AM05 gives Sn2Te (space group P63/mmc) an incompressibility of 47 GPa.
MEAM (force field) predicts that orthorhombic Fe2Mn2Ni3 (space group No. 44) has an isotropic shear modulus μ (Hill approximation) of 60.06 GPa, a Hill-averaged Young's modulus of 160.7 GPa, a Voigt-Reuss-Hill Poisson ratio ν_VRH of 0.338, a longitudinal sound velocity vl (polycrystalline) of 5.498 km s⁻¹, an isotropic aggregate VS of 2.722 km s⁻¹ and an elastic Debye temperature θD of 401.4 K.
DFT (r2SCAN) predicts that monoclinic Ag4S2SiSnTe4 (space group No. 8) has a calculated minimum direct energy gap of 0.543 eV.
DFT-PBEsol gives BaSrLaBiO6 (space group Cm) a me* of 0.47 m_e.
mBEEF gives Cl6Cs2NaSc double perovskite ((001)-plane biaxial strain: -2%) a cell volume per atom of 29 Å³/atom.
DFT-PBEsol predicts that Be2HgZn2Se5 (space group R3m) (+1.5% uniaxial strain along [11-20], other dimensions held) has a me* of 0.11 m_e.
DFT-PBEsol predicts that ScBiO4 (space group Cmmm) (at 2 GPa) (remark: doubtful: the gap is so narrow that the bands may be inverted) has a hole effective mass (harmonic mean over directions) of 1.578 m_e.
DFT-PBEsol predicts that cubic Cu4IrW (space group No. 216) has a cell volume per atom of 12 Å³/atom.
MACE-MPA-0 (machine-learned potential) gives triclinic As2Be2Ge2PSb (space group No. 1) (P1 chemical order, 67% hetero-pairs) a cell volume per atom of 21 Å³/atom.
PET-MAD-S 1.6+D3(BJ) (machine-learned potential) gives WAlO4 (space group C2/m) (+1% biaxial strain in the (100) plane) a ΔE vs. the undeformed cell of 2.760 meV atom⁻¹ and a mean biaxial stress (tension positive) of 4.294 GPa.
DFT (r2SCAN) predicts that monoclinic GaInLaPd2Sc (space group No. 10) has an electronic density of states near the Fermi level (within about 0.4 eV) of 0.647 states/eV per atom.
vdW-DF2 predicts that orthorhombic Ag3Mo4 (space group No. 69) has an electronic density of states near the Fermi level (within about 0.2 eV) of 0.778 states/eV per atom.
hybrid DFT (HSE06) predicts that KTlO (space group C2/m) (+0.8% uniaxial strain along [100]) has a distance from oxygen to the furthest atom in its first coordination sphere of 2.757 Å.
OFR2 gives tetragonal O2Ru (space group No. 136) an electronic density of states near the Fermi level (within about 0.2 eV) of 0.553 states/eV per atom.
r2SCAN+SOC predicts that hexagonal La3Si2Zn4 (space group No. 189) has an electronic density of states near the Fermi level (within about 0.2 eV) of 0.521 states/eV per atom.
r2SCAN+D3(BJ) predicts that wurtzite CdSe (space group P63mc) has a ΔEf of -0.7 eV/atom. As measured, it has a formation enthalpy of -140 kJ/mol (298 K, thermochemical tables).
SevenNet-0 (machine-learned potential) predicts that tetragonal CoSi2V2 (space group No. 127) (remark: without LO-TO splitting) has an ω_max(Γ) of 422 cm⁻¹.
DFT (r2SCAN) gives rhombohedral BaF6V (space group No. 166) a calculated energy band gap of 0.7 eV.
HSE03 gives cubic AlCo4W (space group No. 216) (remark: doubtful: the cell isn't fully relaxed) an electronic density of states near the Fermi level (within about 0.2 eV) of 0.666 states/eV per atom, an electron spin polarization in an energy window around EF of 24.36 % and a maximum spin magnetic moment on a single atom of 1.992 Bohr magnetons.
WC predicts that tetragonal LuSbY (space group No. 129) (constrained to the YScSb lattice) has an electronic density of states near the Fermi level (within about 0.2 eV) of 0.719 states/eV per atom.
DFT (r2SCAN) predicts that hexagonal Au2Pb3 (space group No. 194) has an incompressibility of 62 GPa.
SCAN predicts that orthorhombic Al3BP4 (space group No. 38) (remark: doubtful: it includes the strain energy of another functional's geometry) has a ΔEf of -0.5 eV/atom.
DFT (r2SCAN) gives trigonal AsSiTa (space group No. 151) a ΔEf of -0.2 eV/atom.
SevenNet-l3i5 (machine-learned potential) gives trigonal As2LaLi3 (space group No. 164) a cell volume per atom of 19 Å³/atom.